SiGe (P3m1), -0.8% biaxial strain in the (0001) plane by PBEsol (remark: without LO-TO splitting) => maximum zone-center phonon frequency (no LO-TO splitting) 485 cm^-1 [measured: Si0.5Ge0.5 (diamond-type random alloy, Fd-3m): highest zone-centre phonon = 490 cm⁻¹ (film, 300 K, Raman scattering)]